Simulation summary

We ran DFT (r2SCAN) on a neutral O vacancy defect (Va_O) (next to 1 Co and 1 V) in melilite-type K2CoV2O7 (calculated in a cell of 24 atoms) and found that its total magnetic moment per cell is 6 Bohr magnetons and its highest spin moment of any atom is 2.535 Bohr magnetons. When Al3AsSb2 (I-4m2) is calculated with PET-OMAD-S (machine-learned potential), the enthalpy of formation is -0.20 eV/atom. We ran optPBE-vdW on a neutral Pt vacancy in Pt2AuCu9 (P4/mmm) (48-atom cell, from the pure elements) (remark: doubtful: it includes the strain energy of another functional's geometry) and found that its formation energy E_f is 1.49 eV. When a La dopant on a Mo site (La_Mo) in WC-type MoN (La doping level: 5.56%) is calculated with DFT (r2SCAN), the cell parameter a is 2.890 Å, the c lattice constant is 2.914 Å, the ⟨d⟩ from the doped site to its 6 NNs is 2.407 Å and the atomic volume change ΔΩ/Ω0 is 4.609 %. Experiment gives RbBr (Fm-3m) a Debye temperature of 131 K (calorimetric, low-temperature limit). Experiment gives RbBr (NaCl structure, Fm-3m) a longitudinal speed of sound of 2.587 km/s (polycrystal, derived from elastic constants and density, VRH average). Experiment gives RbBr (rock salt, Fm-3m) a Poisson's ratio of 0.301 (single crystal, 300 K, Hill average of measured single-crystal constants, ultrasonic pulse) and a transverse speed of sound of 1.387 km/s (single crystal, 295 K, Hill average of single-crystal constants, ultrasonic pulse). When RbBr (R3m, No. 160) is calculated with hybrid DFT (HSE06), the elastic stiffness constant C44 is 7.35 GPa, the Poisson's ratio (Hill) is 0.288, the speed of sound (longitudinal, polycrystalline) is 2.516 km s⁻¹, the polycrystalline shear wave velocity is 1.372 km s⁻¹ and the θD from the mean sound velocity is 130.6 K. We ran DFT (r2SCAN) on Na substituting for Sr in SrCa7 (Fm-3m) (1 in 4) and found that its DOS within ~0.4 eV of EF is 1.082 states/eV per atom. We ran SevenNet-l3i5 (machine-learned potential) on TiRhP (P-62m) and found that its enthalpy of formation is -1.01 eV/atom. When the (100) surface of PdIn2 (I4/mcm) (13.1 Å film) is calculated with DFT (r2SCAN), the vacuum work function is 3.85 eV. As measured, NaCdSbS3 (C2/c) has a = 8.133, b = 8.13, c = 17.26 Å (crystal structure refinement, on the paper's own axes). As measured, NaCdSbS3 (monoclinic) has a density of 4.23 g/cm³ (X-ray density from unit cell). When NaCdSbS3 (C2/c) is calculated with hybrid DFT (HSE06), the cell parameter a is 8.267 Å, the cell length b is 8.394 Å, the c lattice constant is 17.09 Å, the theoretical density is 4.066 g/cm³, the nearest-neighbor distance averaged over all atoms is 2.543 Å and the angle β between the conventional lattice vectors a and c is 103.2 deg. We ran DFT (r2SCAN) on neutral Mg on the La site (Mg_La) in Mg2LaAg (F-43m, No. 216) (64-atom supercell, elemental reference states) and found that its formation energy E_f is 1.36 eV. When a Nb dopant on a Sn site (Nb_Sn) in ZrSnS3Se (Imm2, No. 44) (substituted fraction x = 1/4) is calculated with DFT (LDA) (remark: doubtful: it includes the strain energy of another functional's geometry), the substitution energy E_sub is -2.25 eV. We ran DFT (LDA) on a neutral Y vacancy (next to 4 Zn) in Y4AgZn (P4/mmm) (24-atom cell, from the pure elements) (remark: doubtful: it includes the strain energy of another functional's geometry) and found that its formation energy E_f is 2.16 eV. When Cd8S2O3SeTe2 (Pmm2, No. 25) is calculated with DFT (r2SCAN), the enthalpy of formation is -0.76 eV/atom. We ran BEEF-vdW on GeCr2VSe4S2 (P1, No. 1) and found that its calculated band gap is 0.00 eV. When the (110) surface of MnFe2CoNi2 (P4mm) (3.5 Å film) is calculated with hybrid DFT (HSE06) (remark: doubtful: it includes the strain energy of another functional's geometry), the surface energy γ is 1.37 J/m2. When a (001) film of CaPtH4 (about 10 Å thick (on the ordered crystal's own axes), with Br for the outermost H) is calculated with DFT (r2SCAN), the DOS within ~0.2 eV of EF is 0.202 states/eV per atom. We ran DFT-PBEsol on a Se dopant on an O site (Se_O) (site 1 of 4) in HfVSi2O7 (C2, No. 5) (substituted fraction x = 1/21) and found that its substitution energy E_sub is 5.18 eV. Measurements on undoped LaNbO4 (monoclinic fergusonite, C2/c) find a band gap of 4.35 eV (powder, UV-vis diffuse reflectance). When Sb substituting for Nb in fergusonite LaNbO4 (C2/c) (1 in 4) is calculated with hybrid DFT (HSE06) (remark: doubtful: the cell's symmetry or starting geometry may have kept it from a lower structure), the calculated largest spacing between adjacent energy levels near the Fermi level is 5.483 eV and the calculated gap between the highest occupied and lowest unoccupied levels is 5.483 eV. When a Ge dopant on a Si site (Ge_Si) in MgScAu2Si2 (Amm2, No. 38) (substituted fraction x = 1/8) is calculated with r2SCAN+SOC, the DOS within ~0.4 eV of EF is 0.295 states/eV per atom. Measurements on LaCuO3 (R-3c) find a = 5.499, c = 13.217 Å (diffraction). When rhombohedral LaCuO3 is calculated with DFT (r2SCAN), the cell parameter a is 5.484 Å and the c lattice constant is 13.18 Å. We ran DFT-PBEsol on a neutral B interstitial (B_i) in Hf2ZrAgN (P4/mmm, No. 123) (30-atom supercell, elemental reference states) and found that its formation energy E_f is -0.09 eV. We ran MACE-MPA-0 (machine-learned potential) on IrCuZnGa (I-4m2, No. 119) (remark: without LO-TO splitting) and found that its highest Γ-point phonon frequency is 174 cm-1. We ran PET-MAD-S 1.6 (machine-learned potential) on Ag4TeSeS6 (P1, No. 1) and found that its polycrystalline shear wave velocity is 1.497 km s⁻¹ and its θD from the mean sound velocity is 174.8 K. When In4AlAsSb4 (Imm2) is calculated with DFT-PBEsol, the B0 is 47 GPa. We ran DFT (r2SCAN) on a Bi dopant on a Zr site (Bi_Zr) in SrZrO3 (Pnma, No. 62) (substituted fraction x = 1/8) and found that its cell parameter a is 5.873 Å, its cell length b is 8.249 Å, its c lattice constant is 5.815 Å, its ⟨d⟩ from the doped site to its 6 NNs is 2.205 Å and its atomic volume change ΔΩ/Ω0 is 1.431 %. When Ti3InN (C2/m) is calculated with r2SCAN+SOC (remark: doubtful: it includes the strain energy of another functional's geometry), the enthalpy of formation is -0.96 eV/atom. We ran PBEsol+DMFT on NbAl (P4/nmm, No. 129) and found that its largest lasting magnetic moment of any d shell in the paramagnetic regime is 0.110 Bohr magnetons, its largest instantaneous d-electron local moment is 1.745 Bohr magnetons and its quasiparticle mass enhancement is 1.083. We ran DFT-PBEsol on the (100) surface of CoPSe (P21/c) (16.6 Å film) and found that its CBM depth below vacuum is 4.76 eV. We ran AM05 on the (010) Y2PdCuAl4 surface (Amm2, No. 38) (6.4 Å thick film) (remark: doubtful: it includes the strain energy of another functional's geometry) and found that its surface energy γ is 1.72 J/m2. We ran hybrid DFT (HSE06) on the (110) La4YIn5 surface (P4/mmm, No. 123) (10.8 Å thick film) and found that its calculated band gap is 0.00 eV. We ran DFT (LDA) on the (11-20) Y2SnC surface (R-3m, No. 166) (3.6 Å thick film) (remark: doubtful: it includes the strain energy of another functional's geometry) and found that its surface energy γ is 1.21 J/m2. When the (001) surface of CoS2 (Pa-3) (8.1 Å film) is calculated with DFT-PBEsol, the DOS within ~0.2 eV of EF is 0.494 states/eV per atom and the highest spin moment of any atom is 0.000 Bohr magnetons.